Simulation summary

formula; symmetry; case; theory; remark; result; lab value
PbMgCdO4; P4122; -; DFT-r2SCAN; -; "ρ_calc 7.22 g/cc; formation energy with respect to competing phases -4 meV/atom; atomization energy per atom 4.08 eV atom⁻¹"; -
orthorhombic Si2ON2; Cmc2_1; point defect Cl(N); the study of a defect (r²SCAN, against HSE06's band edges); -; formation energy of the defect with the Fermi level at mid-gap, under growth conditions that favour it 5.02 eV; -
B27 FeB; -; -; DFT-r2SCAN; -; "highest magnetic moment on any atom 2.19 Bohr magnetons; volume magnetization μ0M 0.00 T; modulus of the electron spin polarization P(EF) 0.00 %; lowest energy among non-FM spin configurations, referenced to FM -11 meV per magnetic atom"; ordered moment = 1.1 μB (for Fe, 4 K, magnetisation), saturation moment per atom = 0.56 μB (FeB type, bulk magnetic measurements)
C54 TiSi2; Fddd; point defect B(i); DFT-r2SCAN; -; "binding energy of a single interstitial B atom -0.61 eV; relaxation volume Ω_rel of an interstitial boron atom 4.5 Å³; change in total magnetic moment of the cell on adding one B atom 0.00 Bohr magnetons"; -
CaMn(C3H2O4)2·4H2O; C2/c; -; r²SCAN+U+rVV10; the magnetic order is undecided; "highest magnetic moment on any atom 4.26 Bohr magnetons; volume magnetization μ0M 0.20 T; lowest energy among non-FM spin configurations, referenced to FM 0.0 meV per magnetic atom"; -
(1 1 0)-oriented spinel NiRh2S4 surface; -; -; DFT-r2SCAN; -; surface energy 1.05 J m-2; -
Ba24Hf5MoO36; P-3; -; DFT-r2SCAN; -; formation energy per atom -3.05 eV atom⁻¹; -
(1 0 0)-oriented monoclinic Y4Mg3Co2 surface; P2/m; -; r²SCAN+rVV10; -; work function φ 3.07 eV; -
calcite-type AlBO3; -; -; an optimally tuned hybrid (PBE-based); -; "theoretical Eg^dir − Eg (optimally tuned hybrid) 0.11 eV; tuned short-range exact-exchange admixture 35.0 %; spread of the Wannier function used for tuning 0.81 Å²"; -
(11-24)-oriented hexagonal LiPdSb surface; P6_3/mmc; -; DFT-r2SCAN; -; work function φ 4.20 eV; -
Sc2Mo3O12; Pbcn; neutral Mo vacancy, Mo-rich; DFT-r2SCAN; -; ΔEf 12.18 eV; -
orthorhombic Cu2CdSiS4; Pmn2_1; -; r²SCAN+rVV10; -; "splitting between the lowest and next conduction bands at the conduction band minimum 0.73 eV; minimum VB1–VB2 splitting over states near the VBM 0.08 eV; minimum eigenvalue of the hole effective-mass tensor 0.57 mₑ; largest principal effective mass of holes 2.58 mₑ; abs(Ev↑ − Ev↓) 0.00 eV; splitting between the top two valence bands at the VBM 0.14 eV"; -
monoclinic CuCrP2S6; P2_1/c; -; r²SCAN+rVV10; -; "shear modulus 23 GPa; tensile modulus 57 GPa"; -
tetragonal Ba3Sc2O5Se; P4/mmm; -; DFT-r2SCAN; -; "shear modulus 46 GPa; tensile modulus 117 GPa"; -
tetragonal BaRu2Ge2; I4/mmm; -; DFT-r2SCAN; -; "ρ_calc 7.56 g/cc; formation energy with respect to competing phases 26 meV/atom; atomization energy per atom 4.99 eV atom⁻¹; total DOS at the Fermi energy 0.37 per eV per atom"; -
βII-Li2MnSiO4; -; -; r²SCAN+U; -; bulk elastic modulus 95 GPa; -
(3 0 1)-oriented tetragonal Co4Pt5 surface; I4/mmm; -; DFT-r2SCAN; on (301); r2SCAN activation energy for H2O dissociation from the gas phase 0.00 eV; -
tetragonal AgCuHgGeS4; I-4; -; DFT-r2SCAN; -; formation energy per atom -0.34 eV atom⁻¹; -
Ca3Zr2O7; I4/mmm; -; DFT-r2SCAN; -; volume per atom 14.1 A^3/atom; -
cubic Tl3Co(NO2)6; Fm-3; -; DFT-HSE06; -; theoretical energy gap 2.62 eV; -
tetragonal BeAl2Te4; I-4; -; the study of doping limits (r²SCAN, against HSE06's band edges); -; "depth of the n-type pinning level below the bottom of the conduction band 0.71 eV; E_pin(p-type) − E_VBM 0.58 eV"; -
monoclinic Sn3GeO5; P2_1; -; HSEsol; -; "theoretical minimum vertical gap between the valence and conduction bands 2.53 eV; theoretical energy gap including spin-orbit interaction 2.16 eV; ρ_calc 5.90 g/cc; formation energy with respect to competing phases 104 meV/atom"; -
(2 1 0)-oriented tetragonal HgCdTe2 surface; P-4m2; -; r²SCAN+rVV10; -; surface energy 0.35 J m-2; -
orthorhombic Cu3GeO4; Pmn2_1; -; r²SCAN+rVV10; -; theoretical energy gap 0.00 eV; -
hexagonal Sr3SbBO3; P6_3/mmc; -; an estimate of Eu²⁺'s light (r²SCAN+U ΔSCF and a learned potential's force constants, scaled to measurement); -; estimated Eem(Eu²⁺, 5d → 4f) 2.15 eV; -
orthorhombic Ca4Bi6O13; Amm2; -; DFT-HSE06; -; theoretical energy gap 2.90 eV; band gap = 2.82 eV (powder, diffuse reflectance)
orthorhombic Ag2SiO3; P2_12_12_1; -; an optimally tuned hybrid (PBE-based); -; "tuned short-range exact-exchange admixture 37.7 %; spread of the Wannier function used for tuning 0.81 Å²"; -
tetragonal YPd2O4; I4_1/a; -; DFT-r2SCAN; -; formation energy per atom -1.81 eV atom⁻¹; -
Ta63SbN64; Fm-3m; -; DFT-r2SCAN; -; "ρ_calc 14.96 g/cc; formation energy with respect to competing phases 400 meV/atom; atomization energy per atom 7.28 eV atom⁻¹; total DOS at the Fermi energy 0.29 per eV per atom"; -
tetragonal BaZrN2; P4/nmm; -; a fit to the RPA's screening (on r²SCAN's bands); -; range-separation parameter 1.34 Å⁻¹; -
LuIn3Al8Sb12; P1; (100) surface; DFT-r2SCAN; -; surface energy 0.64 J m-2; -
MgHg4Te5; I-4m2; -; r²SCAN+rVV10; -; formation energy E_f of the most favorable swap defect between two different elements 0.03 eV; -